Simulation summary

Q: What does PET-OMAD-S (machine-learned potential) give for TaW4 (space group R-3m)?
A: The lowest optical phonon at the zone centre (negative if imaginary) is 152.0 cm⁻¹.

Task: estimate the r2SCAN+D3(BJ)-ATM result for Y2ZnGeO6 (space group R3).
Answer: lowest optical phonon at the zone centre (negative if imaginary) 143.6 cm⁻¹, mean electronic relative permittivity 4.187, long-wavelength refractive index (mean over directions) 2.046 and birefringence (extraordinary less ordinary index) -0.064

Task: estimate the PBEsol result for Li2Zn (space group Cmcm).
Answer: volume 15.1 Å³ per atom

Task: estimate the HSE06 result for CaPbHf2O6 (space group Imm2).
Answer: lattice constant a 5.787 Å, lattice constant b 8.062 Å, lattice constant c 5.746 Å, density 8.675 g/cm³, mean distance to the nearest neighbour 2.153 Å and mean distance from Hf to its 6 nearest neighbours 2.086 Å

Task: estimate the PBEsol result for Al4NP3 (space group Amm2) ((001)-plane biaxial strain: -0.75%).
Answer: lattice constant a 3.632 Å, lattice constant b 7.329 Å, lattice constant c 10.44 Å, density 2.568 g/cm³, mean distance to the nearest neighbour 2.139 Å and shortest distance from N to its first shell of neighbours 1.968 Å

Q: What does SCAN give for C40 VSi2 ((11-20)-plane biaxial strain: +2%)?
A: The volume is 12.9 Å³ per atom.
As measured, unstrained VSi2 (P6422) has a volume of 12.82 Å³/atom (diffraction).

Task: estimate the MACE-MPA-0 (machine-learned potential) result for InGa3AsSb3 (space group Cm).
Answer: volume 24.2 Å³ per atom

Q: What does r²SCAN give for CuCrSe2 (space group R3m) (at p = 5 GPa)?
A: The change in volume is -5.220 %.

Task: estimate the r²SCAN result for Cu2GaAlS4 (space group I-42m).
Answer: lowest optical phonon at the zone centre (negative if imaginary) 91.79 cm⁻¹, mean electronic relative permittivity 6.587 and long-wavelength refractive index (mean over directions) 2.566

Task: estimate the PBEsol result for ordered W0.6Mo0.4C (space group P-6m2).
Answer: lowest optical phonon at the zone centre (negative if imaginary) 100.8 cm⁻¹, resistivity from phonons at 300 K (in the basal plane) 8.878 μΩ cm, resistivity from phonons at 300 K (along c) 12.24 μΩ cm, electron-phonon coupling constant λ 0.158 and electrons' mean free path at 300 K 23.92 nm

Q: What does PBEsol give for hafnon (HfSiO4) ((100)-plane biaxial strain: +2%)?
A: The lowest optical phonon at the zone centre (negative if imaginary) is 139.2 cm⁻¹, the mean lattice thermal conductivity at 300 K is 13.58 W/(m K), the lattice thermal conductivity across the c axis at 300 K is 13.36 W/(m K), the lattice thermal conductivity along the c axis at 300 K is 14.02 W/(m K) and the mean lattice thermal conductivity at 300 K with a single isotope of each element is 13.66 W/(m K).
In experiments on unstrained HfSiO4 (I41/amd), the thermal conductivity is 13.3 W/(m K) (polycrystal, 97.6% dense, 303 K, laser flash and hot disk).

Task: estimate the PBEsol result for ScSb (space group P63/mmc) (at 0.5 GPa).
Answer: calculated band gap 0.00 eV

Task: estimate the PET-OMAD-S (machine-learned potential) result for Hf3GeO8 (space group P-43m) (remark: without LO-TO splitting).
Answer: highest zone-center phonon frequency 730 cm⁻¹

Q: What does BEEF-vdW give for TaPt2Se2S3Te (space group Cm)?
A: The volume is 23.2 Å³ per atom.

Q: What does Stillinger-Weber (force field) give for CdZn4S2Te3 (space group R3m) (+1.6% biaxial strain in the (10-10) plane) (remark: without LO-TO splitting)?
A: The highest zone-center phonon frequency is 409 cm⁻¹.

Task: estimate the HSE06 result for Zr2As2O (space group C2/m).
Answer: calculated band gap 0.00 eV